Computed values

According to PBE, C6CdCs2FeN6 (space group Fm-3m) (biaxially strained by -2.4% in the (001) plane) has a volume of 19.2 Å³/atom.
At the BLYP level, MgSiN2 (space group R3m) shows a volume of 11.5 Å³/atom.
According to rigid-ion Morse (force field), MgO5Zn4 (space group I-4) (biaxially strained by +2% in the (001) plane) has an energy relative to the unstrained cell of 1.937 meV/atom and a mean in-plane stress, positive in tension of 1.241 GPa.
According to r2SCAN, CrN (space group I4/mmm) (+1.2% biaxial strain in the (001) plane) (remark: doubtful) has a density of states within about 0.4 eV of the Fermi level of 0.144 states/eV per atom.
According to PBE, μ-Co6Ta7 has a density of states within about 0.4 eV of the Fermi level of 1.068 states/eV per atom.
At the optB88-vdW level, S2Te2WZr (space group P-6m2) (remark: without LO-TO splitting) shows a highest zone-center phonon frequency of 390 cm-1.
According to PBEsol, Sc2TiBiO6 (space group R3) has a net magnetic moment of 0.10 μB/atom.
At the PBE level, La2NP (space group R-3m) shows a formation energy of -1.32 eV/atom.
At the LDA level, RuSi2 (space group Fm-3m) (remark: without LO-TO splitting) shows a highest zone-center phonon frequency of 272 cm-1.
According to B3PW91, 2H-WSe2 (space group P63/mmc) (-1.6% uniaxial strain along [1-100]) has a computed band gap of 1.79 eV. Measurements on unstrained WSe2 (P63/mmc) find a band gap of 1.2 eV (indirect).
At the PBE level, Ba2Hf3O9Sr (space group P4/mmm) shows a density of 7.853 g/cm³, a mean distance to the nearest neighbour of 2.259 Å, a lattice constant a of 4.187 Å, a lattice constant c of 12.56 Å and a mean distance from the Hf site to its 6 nearest neighbours of 2.094 Å.
According to rev-vdW-DF2, Sn3Si3C4Ge2 (space group P3m1) (-1.5% uniaxial strain along [1-100]) has a density of states within about 0.4 eV of the Fermi level of 0.139 states/eV per atom, an energy relative to the unstrained cell of 2.261 meV/atom and a uniaxial stress, positive in tension of -2.587 GPa.
According to LDA (VWN), NbO3Sr (space group P4/mbm) (+1.6% uniaxial strain parallel to [001]) has a density of states within about 0.2 eV of the Fermi level of 0.252 states/eV per atom.
At the PBEsol level, Au3BiIn (space group P2/m) ((001) biaxial strain, ε∥ = -3%, ε⊥ = 0) shows a mean in-plane stress, positive in tension of -6.986 GPa.
According to PET-OMat-S (machine-learned potential), N2NbTa (space group Imm2) (biaxially strained by +2.4% in the (001) plane) has a volume of 11.4 Å³/atom.
According to PBE, Mg5ZnTe6 (space group P31m) (on the lattice of ZnCd5Te6) has a computed band gap of 2.13 eV.
According to HSE03, sodium ferrite (space group R-3m) (remark: doubtful: the run may have ended in a false, metastable or unconverged electronic or spin state) has a largest spin moment on one atom of 0.910 μB. As measured, NaFeO2 (β, Pna21) has an ordered moment of 4.2 μB (for Fe, 290 K).
According to PW91, Au2BiIn3 (space group R3m) has a density of states within about 0.2 eV of the Fermi level of 0.390 states/eV per atom.
According to PBEsol, Ruddlesden-Popper MoO4Sr2 (-1.2% uniaxial strain parallel to [100]) has a density of states within about 0.2 eV of the Fermi level of 0.331 states/eV per atom, an energy relative to the unstrained cell of 1.951 meV/atom and a uniaxial stress, positive in tension of -3.740 GPa.
According to PBE, AlGaInSb3 (space group P3m1) (remark: without LO-TO splitting) has a highest zone-center phonon frequency of 302 cm-1.
According to PBE, Cr3Si-type Nb3Sb (-1.6% uniaxial strain parallel to [001]) has a density of 9.086 g/cm³, a mean distance to the nearest neighbour of 2.702 Å, a shortest distance from Nb to its first shell of neighbours of 2.600 Å, a longest distance from Nb to its first shell of neighbours of 3.240 Å and a mean transverse strain of 0.392 %. As measured, unstrained Nb3Sb (β-W, Pm-3n) has a density of 9.126 g/cm³.
At the PBEsol level, CoIr3Si4 (space group Pm) (fixed CoNi3Si4 cell) shows a mean distance to the nearest neighbour of 2.254 Å and a mean distance from the Ir site to its 10 nearest neighbours of 2.486 Å.
At the AM05 level, O6RuSr2Ti (space group I4/m) shows a spin polarisation near the Fermi level of -28.52 % and a largest spin moment on one atom of 1.066 μB.
According to PET-MAD-S 1.6 (machine-learned potential), BrClLiNa (space group R3m) has a lowest optical phonon at the zone centre (negative if imaginary) of 90.16 cm⁻¹.
At the HSE06@PBE level, O4SiSn (space group Cmmm) ((001) biaxial strain, ε∥ = -3%, ε⊥ = 0) shows a computed band gap of 4.91 eV.
At the MACE-MPA-0 (machine-learned potential) level, BNi6Sn2 (space group P-62m) shows a shear modulus (Hill average) of 38.37 GPa, a Young's modulus (Hill average) of 105.8 GPa, an elastic constant C11 of 192.5 GPa, an elastic constant C12 of 141.8 GPa, an elastic constant C13 of 120.8 GPa and an elastic constant C33 of 166.7 GPa.
At the TPSS level, SnHg2Se2Te (space group Immm) shows a density of states within about 0.2 eV of the Fermi level of 0.256 states/eV per atom.
According to WC, B2 RuTi (space group Pm-3m) has a computed band gap of 0.00 eV. When RuTi (Pm-3m) is measured, the band gap is 0 eV (B2, a metal, no gap).
At the PBEsol level, HfO8Si2Zr (space group I-4m2) (biaxially strained by -2% in the (110) plane) (remark: doubtful) shows an energy relative to the unstrained cell of 9.458 meV/atom.
According to r²SCAN+rVV10, AuIn (space group Fm-3m) has a density of states within about 0.2 eV of the Fermi level of 0.327 states/eV per atom, a shear modulus (Hill average) of 10.68 GPa, a Young's modulus (Hill average) of 30.69 GPa, an energy relative to the P4/mmm structure of -51.75 meV/atom and a Poisson's ratio (Hill average) of 0.437.
At the rSCAN level, 1T-chromium ditelluride shows a net magnetic moment of 0.85 μB/atom. Experiment gives CrTe2 (P-3m1) a saturation moment per atom of 0.5667 μB.
According to LDA, Mo2Se8TaW (space group Cm) (+0.75% uniaxial strain parallel to [010]) (remark: doubtful) has a density of states within about 0.4 eV of the Fermi level of 0.267 states/eV per atom.